Q: What does r²SCAN+rVV10 give for Cu2ZnSiSe2S2 (P1)?
A: The net moment is 0.00 μB per atom.

Q: What does r²SCAN+rVV10 give for the (11-20) surface of Rb6SBr4 (R-3c) (remark: perhaps lowered by a distortion)?
A: The surface energy is 0.27 J/m².

Task: estimate the r²SCAN+rVV10 result for lanthanum orthoantimonate (P21/c, #14).
Answer: volume 14.6 Å³ per atom

Q: What does r²SCAN (on a learned potential's structures, which DFT didn't relax again where its forces were small, with any size correction from that potential's own relaxations) give for cesium triborate (P212121, #19)?
A: The migration barrier for interstitial Cu along the easiest path is 0.569 eV.

Q: What does r²SCAN give for NaAu4Cd2 (112) (I4/mmm, #139)?
A: The work function is 4.23 eV.

Q: What does r²SCAN+rVV10 give for Sc2SiSe (I41/amd, #141)?
A: The volume is 20.4 Å³ per atom.

Q: What does r²SCAN+rVV10 give for the (201) surface of Sc3TaN4 (Cmmm)?
A: The surface energy is 1.75 J/m².

Q: What does GGA-PBEsol give for GaHf3N2 (10-12) (P63/mmc, #194)?
A: The surface energy is 2.03 J/m².

Task: estimate the HSE result for copper diphosphide (P21/c, #14).
Answer: calculated band gap 1.53 eV
As measured, it has a band gap of 1.51 eV (optical absorption edge at room temperature).

Q: What does r²SCAN give for ScZn2Ge (P4/mmm, #123)?
A: The bulk modulus is 91 GPa.

Q: What does r²SCAN+rVV10 give for NdAuSb2 (P4/nmm) (remark: 4f moments left out)?
A: The net moment is 0.00 μB per atom.

Q: What does HSE give for 4H-silicon carbide?
A: The complexity factor of the electrons in HSE06 is 3.1, the electron mass in HSE06, in the lightest direction is 0.34 mₑ, the electron mass in HSE06, in the heaviest direction is 0.38 mₑ, the least vertical distance from the electrons' band to the next, near its edge, in HSE06 is 0.10 eV, the assured complexity factor of the electrons in HSE06 is 3.1 and the assured density-of-states mass of the electrons in HSE06 is 0.76 mₑ.

Task: estimate the r²SCAN result for Y3Te2 (R-3m, #166).
Answer: largest atomic moment 0.19 μB, magnetisation 0.05 T, size of the spin polarisation at Fermi level 45 % and lead of parallel spins over the best other order 5 meV per magnetic atom

Task: estimate the HSE result for GeSi7O16 (P3121, #152).
Answer: energy of formation -2.76 eV per atom

Task: estimate the r²SCAN+rVV10 result for orthorhombic antiperovskite Ba3GeO.
Answer: bulk modulus 42 GPa

Task: estimate the r²SCAN result for LaRhHg2 (Cmcm, #63).
Answer: density 11.72 g/cm³, energy above competing phases -49 meV/atom, cohesive energy 3.16 eV/atom and states at Fermi level 0.48 per eV per atom

Task: estimate the GGA-PBEsol result for Y4AsTe3 (Cmmm).
Answer: net moment 0.00 μB per atom

Task: estimate the RPA, on RPBE's structures result for C15b YMgNi4 (111) (sites: 2).
Answer: adsorption energy of CO in the RPA -1.89 eV

Task: estimate the HSE result for Sb4Te5Se (Cm) (remark: without spin-orbit coupling).
Answer: calculated band gap 0.38 eV

Task: estimate the GGA-PBEsol result for a neutral Zn vacancy in HfPtZn (Cmcm) (Zn-rich).
Answer: defect formation energy 1.39 eV

Q: What does r²SCAN give for Cu16Fe8CrSi7Se32 (C2)?
A: The density is 5.22 g/cm³ and the cohesive energy is 3.76 eV/atom.

Q: What does DD-RSH-CAM with spin-orbit coupling give for KAgSe (P4/nmm, #129)?
A: The calculated band gap is 1.96 eV.

Task: estimate the r²SCAN+rVV10 result for TmAgTe2 (P-421m, #113).
Answer: volume 28.4 Å³ per atom

Task: estimate the RPBE result for ScCrC2 (10-12) (P63/mmc, #194).
Answer: adsorption energy of H by RPBE -1.08 eV, adsorption energy of N by RPBE -1.98 eV and adsorption energy of H less that of N by RPBE 0.901 eV